indium antimonide (InSb) (r2SCAN+rVV10 optimized structure) was studied in RPA, where its bulk modulus equals 48 GPa. As measured, InSb (F-43m) has a bulk modulus of 46.6 GPa (300 K, from measured elastic constants).
LiN3 (C2/m) was studied in vdW-DF3-opt2, where its bulk modulus equals 40 GPa. Experiment gives it a bulk modulus of 19.1 GPa (equation of state).
Within optB86b-vdW, rock-salt CsH (Fm-3m) is found to have a bulk modulus of 11 GPa. When it is measured, the bulk modulus is 8 GPa (powder, high-pressure X-ray diffraction).
CsCl-type NH$_4$Cl (P-43m, cubic) was studied in HSEsol, where its bulk modulus equals 28 GPa. In experiments on NH4Cl (solid, Pm-3m), the bulk modulus is 18.5 GPa (single crystal, 290 K, single-crystal elastic constants).
B2 CoAl was studied in r2SCAN+D3, where its bulk modulus equals 186 GPa. As measured, it has a bulk modulus of 162 GPa (CsCl type).
α-quartz-type GaAsO4 (P3121) was studied in r2SCAN, Reuss's bound, as under hydrostatic pressure, where its bulk modulus equals 36 GPa.
half-Heusler GdPdBi was studied in r2SCAN+rVV10, where its bulk modulus equals 88 GPa.
GdFe3(BO3)4 (R32) was studied in PBE+U, Reuss's bound, as under hydrostatic pressure, where its bulk modulus equals 151 GPa.